tetragonal CHN (at a pressure of 4 GPa) was studied in optB86b-vdW, where its average volume per atom equals 9.8 A^3/atom.

Within rVV10, C10H6F6N2O2 [P-1] (at 4 GPa) is found to have an average volume per atom of 8.5 A^3/atom. In experiments on C10H6F6N2O2 (P-1) at ambient pressure, the volume is 10.64 Å³/atom (294 K, diffraction).